Calculated properties

orthorhombic perovskite calcium hafnate, (100)-plane biaxial strain: +1%
functional: DFT (LDA)
longest distance from Hf to its first shell of neighbours: 2.074 Å
strain normal to the (100) plane: -0.687 %

PbBeS2 in R-3m
functional: MACE-MPA-0 (machine-learned potential)
lowest optical phonon at the zone centre (negative if imaginary): -252.1 cm⁻¹

CdPbS2 in P4/mmm, P = 4 GPa
functional: PET-MAD-S 1.6 (machine-learned potential)
lowest optical phonon at the zone centre (negative if imaginary): 43.39 cm⁻¹

YAlO3 in I4/mcm
functional: SevenNet-0+D3(BJ) (machine-learned potential)
energy relative to the R-3c structure: 14.73 meV/atom

InAl2N3 in Immm, at the lattice parameters of GaAl2N3
functional: GW (G0W0 from PBE)
computed band gap: 4.38 eV

SnBiInSe4, sheet
functional: PW91
remark: doubtful
electron affinity: 5.09 eV

Sc5In2N7 in C2/m
functional: PW91
mean electron effective mass: 0.40 m_e

zirconium silicon telluride in P4/nmm, uniaxial strain ε = -3% along [110]
functional: PBE+D3(BJ)
volume: 20.3 Å³/atom
measured: unstrained ZrSiTe (P4/nmm): volume 21.58 Å³/atom (diffraction)